Calculated properties

We ran DFT (PBEsol) on Mn3Ru3AsP2 (P-6) (on the lattice of Mn3Ni3AsP2) and found that its magnetic moment per atom is 0.81 μB/atom.
When MgCd2CoO4 (Cm) (under uniaxial strain of -4.5% in the [001] direction, other dimensions fixed) is calculated with HSEsol, the magnetic moment per atom is 0.00 μB/atom.
We ran MS2 on a 2D sheet of VSe2 and found that its magnetic moment per atom is 0.33 μB/atom.
When Cu3CoF6 (P2_1/c) is calculated with DFT (r2SCAN), the magnetic moment per atom is 0.00 μB/atom.
We ran rSCAN on Mn3AlC (Pm-3m) (opposite spins on successive (111) layers) and found that its magnetic moment per atom is 0.00 μB/atom. Experiment gives Mn3AlC (Pm-3m) a saturation moment per atom of 0.756 μB.
We ran PBE+U on VB2O4F (P32) and found that its magnetic moment per atom is 0.25 μB/atom.
When HfCoSi (F-43m) (-2.25% biaxial strain parallel to (110)) is calculated with DFT (PBE), the magnetic moment per atom is 0.21 μB/atom.
When La3Cr3Bi4 (I-4) is calculated with DFT (PBE), the magnetic moment per atom is 0.99 μB/atom.
We ran DFT (r2SCAN) on Cu2CoNiF6 (R-3) and found that its magnetic moment per atom is 0.10 μB/atom.
We ran PBE+U on Sr2LuV3O8 (P4mm) and found that its magnetic moment per atom is 0.00 μB/atom.
When SbNi3F12 (Im-3m) is calculated with DFT (r2SCAN), the magnetic moment per atom is 0.31 μB/atom.
We ran PBE+U on CoNb2O6 (P4_2/mnm) and found that its magnetic moment per atom is 0.33 μB/atom.
We ran DFT (PBE) on Li3Fe3NbO8 (R-3m) (+1.5% uniaxial strain along [0001], other dimensions held) and found that its magnetic moment per atom is 0.93 μB/atom.
We ran PBE+U on Tl2FeNiO4 (C2/c) and found that its magnetic moment per atom is 0.00 μB/atom.
When Pt3Fe (Pm-3m) (on the lattice of Ni3Fe) is calculated with SCAN, the magnetic moment per atom is 0.99 μB/atom. Experiment gives unstrained Fe0.25Pt0.75 (alloy, Fm-3m) a saturation moment per atom of 0.94 μB (4.2 K, magnetization).
We ran DFT (PBEsol) on antiperovskite Fe3GaC (opposite spins on successive (111) layers) and found that its magnetic moment per atom is 0.00 μB/atom.
We ran DFT (PBE) on SrRuO3 (Pm-3m) (on the lattice of SrHfO3) and found that its magnetic moment per atom is 0.48 μB/atom. In the lab, unstrained SrRuO3 (perovskite) shows a saturation moment per atom of 0.32 μB (approximate, ground state).
We ran PBE+U on Fe2Bi2Pb4O13 (Imm2) and found that its magnetic moment per atom is 0.39 μB/atom.
When Pb2TiRuO6 (Fm-3m) is calculated with DFT (PBE), the magnetic moment per atom is 0.20 μB/atom.
When Ti2VMn2Zn3 (Amm2) is calculated with revPBE (remark: doubtful), the magnetic moment per atom is 0.47 μB/atom.
When SrFe3O4 (R-3c) is calculated with PBE+U, the magnetic moment per atom is 0.00 μB/atom.
We ran MS2 on GdY2N3 (P-3m1) and found that its magnetic moment per atom is 1.17 μB/atom.
We ran DFT (PBE) on LaMnSi2 (Cmcm) (+2.4% biaxial strain parallel to (100)) and found that its magnetic moment per atom is 0.48 μB/atom. When LaMnSi2 (Cmcm) is measured, the net moment is 0.45 μB/atom (extrapolated to infinite field, at 4.2 K, by magnetic measurements, on a polycrystal).
When B1 FeO is calculated with MS2, the magnetic moment per atom is 2.00 μB/atom.
We ran DFT-LDA on VFe2Be (Fm-3m) and found that its magnetic moment per atom is 0.16 μB/atom.
When L12 FePd3 (+2.4% biaxial strain parallel to (110)) is calculated with DFT (PBE), the magnetic moment per atom is 1.08 μB/atom. Experimentally, unstrained FePd3 (Cu3Au type, Pm-3m) has a saturation moment per atom of 1 μB (approximate value).
We ran DFT (r2SCAN) on RbCoTa2O7 (Pmma) and found that its magnetic moment per atom is 0.18 μB/atom.
We ran DFT (r2SCAN) on RbMnOF3 (Pbam) and found that its magnetic moment per atom is 0.50 μB/atom.
We ran rev-vdW-DF2 on NbNi4Sn (F-43m) and found that its magnetic moment per atom is 0.14 μB/atom.
We ran DFT (PBEsol) on YHfFe4 (F-43m) (FM ordering) and found that its magnetic moment per atom is 1.00 μB/atom.
When Pr2O3 (P-3m1) (-1% uniaxial strain along [0001]) is calculated with hybrid DFT (HSE06), the magnetic moment per atom is 0.80 μB/atom.
We ran vdW-DF-cx on MnFe2Co2Ni7 (P-4m2) and found that its magnetic moment per atom is 1.32 μB/atom.